DFT results

In$_{14}$GaSn (P4/mmm, no. 123) was studied in DFT-r2SCAN, where its N(E$_F$) including spin-orbit coupling equals 0.46 per eV per atom.
BaLaIr4Ge4 (P4/mmm) was studied in DFT-r2SCAN, where its N(E$_F$) including spin-orbit coupling equals 0.49 per eV per atom.
Within r²SCAN+rVV10, KAgNpTe$_3$ (Cmcm, no. 63) is found to have an energy above hull (E$_{hull}$) of 9 meV atom⁻¹, a cohesive energy E$_c$ of 3.74 eV per atom, a mass density of 6.55 g/cm3 and a DFT+SOC formation energy of -0.978 eV per atom.
Within DFT-r2SCAN, BaAg8In4 (I4/mmm) is found to have a CIELAB lightness L* of 87, a redness (a*) of 2, a CIELAB yellow-blue coordinate b* of 2 and a CIELAB chroma C* of 3.
Na$_3$ScSi$_2$O$_7$ (Pnma, no. 62) was studied in DFT-r2SCAN, where its V/N equals 12.5 Å^3/atom. When Na3ScSi2O7 (Pnma) is measured, the volume is 12.60 Å³/atom (diffraction).
Within r²SCAN+U+rVV10, KFe3Cl8 (C2/m) is found to have a Bader partial charge averaged over K sites of 0.89 e, a Bader partial charge averaged over Fe sites of 1.46 e and a Bader partial charge averaged over Cl sites of -0.66 e.
BaCaPI (R3m, no. 160) was studied in r²SCAN+rVV10, where its DOS effective mass m$_d$* of the conduction band equals 1.2 m_0, its CB effective density of states at 300 K equals 3.2e+19 per cm³, its splitting between the lowest and second-lowest conduction bands equals 1.79 eV, its hole effective mass equals 3.9 m_0, its density-of-states mass m$_d$* for holes equals 6.9 m_0 and its N$_V$ (300 K) equals 4.5e+20 per cm³.
Rh$_2$Al$_8$Ge (C2/m, no. 12) was studied in DFT-r2SCAN, where its (ρλ)_max (worst transport axis) equals 24.3 ×10⁻¹⁶ Ω m².
Within DFT-HSE06, Ba$_3$DyPu$_2$O$_9$ (P$\bar{3}$m1, no. 164) (remark: 4f levels left out) is found to have a theoretical minimum direct band gap of 2.43 eV.
SrPtSn2 (Cmcm) was studied in DFT-r2SCAN, where its average imaginary part of the interband relative permittivity (800–2500 nm) equals 23.
Sc$_2$Ni$_4$ZnGe$_3$ (P$\bar{4}$m2, no. 115) was studied in DFT-r2SCAN, where its total magnetic moment per atom equals 0.00 μB/atom.
SrMoAsO$_6$ (P312, no. 149) was studied in r²SCAN+U, where its per-atom electron population of the occupied O(2p) states equals 4.9 and its centre of gravity of the occupied O 2p states with respect to the top of the valence band equals -3.63 eV.
CdIn4P4Se (R3m) was studied in r²SCAN+rVV10, where its elastic tensor component C$_{11}$ equals 113 GPa, its elastic tensor component C$_{12}$ equals 46.7 GPa, its elastic tensor component C$_{13}$ equals 40.3 GPa, its elastic tensor component C$_{33}$ equals 122 GPa, its elastic tensor component C$_{44}$ equals 24.3 GPa and its elastic tensor component C$_{14}$ equals -9.8 GPa.
Pb$_2$Bi$_2$Se$_5$ (P$\bar{3}$m1, no. 164) was studied in r²SCAN+rVV10, where its elastic tensor component C$_{11}$ equals 85.7 GPa, its elastic tensor component C$_{12}$ equals 24.7 GPa, its elastic tensor component C$_{13}$ equals 25.7 GPa, its elastic tensor component C$_{33}$ equals 46.4 GPa, its elastic tensor component C$_{44}$ equals 26.6 GPa and its elastic tensor component C$_{14}$ equals -13.2 GPa.
Within DFT-r2SCAN, ScRuSi$_2$ (Pnma, no. 62) is found to have a ratio of absorption cross-section to particle volume for a small sphere suspended in water at wavelengths of 400 to 700 nm of 11 μm²/μm³ and a ratio of absorption cross-section to particle volume for a small sphere suspended in water at wavelengths of 700 to 1350 nm of 4.7 μm²/μm³.
Within DFT-r2SCAN, Zr$_2$CO (R$\bar{3}$m, no. 166) is found to have an enthalpy of formation of -1.97 eV per atom.